[r2SCAN0] Ba24Sr7LaO32 [R3m]: theoretical VBM–CBM gap = 0.00 eV
[HSE] NaLuS2 [R-3m]: theoretical VBM–CBM gap = 3.23 eV
[r2SCAN+rVV10] Cd2Zn2TeSe3 [#5]: theoretical VBM–CBM gap = 1.25 eV
[HSE06 with spin-orbit coupling] Te2O5 [#4]: theoretical VBM–CBM gap = 3.16 eV
[r2SCANh] KGe3As3 [#62]: theoretical VBM–CBM gap = 1.73 eV
[HSE] PbFCl-type LaSeF [#129]: theoretical VBM–CBM gap = 1.99 eV [measured: band gap 2.2 eV]
[r²SCAN] Sc7WMo12O48 [#1]: theoretical VBM–CBM gap = 0.85 eV
[HSE] Sr2OSe [#129]: theoretical VBM–CBM gap = 3.42 eV